[DFT-PBEsol] Co(111) (Fm-3m), film 4.0 angstroms in thickness: average nearest-neighbour interatomic distance = 2.359 Å, slab thickness between the outermost nuclei = 1.888 Å, shortest nearest-neighbor distance = 2.359 Å
[DFT-r2SCAN] Cu2Se (Cmcm), As substituting for Se, 12.5% As: density of electronic states g(E) within roughly 0.4 eV on either side of the Fermi level = 0.124 states/eV per atom
[AM05] PbSi5Ge6 (P3m1), substitutional Bi impurity at the Ge site (site 2 of 6), 1 out of 18 (remark: doubtful: it includes the strain energy of another functional's geometry): ΔE_sub = 1.3 eV
[PBE0@PBE] WS2 (P63/mmc), isolated sheet, 4 layers thick: VBM depth below vacuum = 5.6 eV [experiment: WS2 (R3m): ionisation energy = 5.74 eV (film, 1 layer)]
[DFT-PBEsol] TaNbC (P3m1): average volume per atom = 14 Å3/atom
[DFT-r2SCAN] HfSnO4 (Cmmm), (100) surface, 6.8 Å film: VBM depth below vacuum = 8.0 eV
[MS2] InGaSSe (P3m1), sheet, 4 layers: VBM depth below vacuum = 5.8 eV
[MS2] ordered Ga0.5Al0.5As (P3m1), substitutional Ge impurity at the Al site, 1-in-9 doping, with -0.8% equibiaxial strain parallel to (0001): calculated largest gap near EF = 0.956 eV, calculated ε(lowest unoccupied) − ε(highest occupied) = 0.000 eV
[MACE-MPA-0 (machine-learned potential)] Ti2CO (R-3m): second-order elastic constant C44 = 100.7 GPa, VRH Poisson's ratio = 0.266, aggregate compressional wave velocity VP = 8.533 km s⁻¹, transverse wave speed cT in a polycrystalline solid = 4.815 km s⁻¹, Debye temperature (elastic) = 737.3 K
[DFT-PBEsol] Au2P3 (C2/m), substitutional Cd impurity at the Au site (2-fold site), 1 out of 12: ΔE_sub = 0.6 eV
[DFT-PBEsol] V2CN(110) (P4/mmm), film 6.2 angstroms in thickness: density of electronic states g(E) within roughly 0.2 eV on either side of the Fermi level = 0.890 states/eV per atom
[DFT (LDA)] Ga2Al3AsSb4(100) (Imm2), film 8.7 angstroms in thickness (remark: doubtful: it includes the strain energy of another functional's geometry): surface formation energy = 0.7 J m⁻²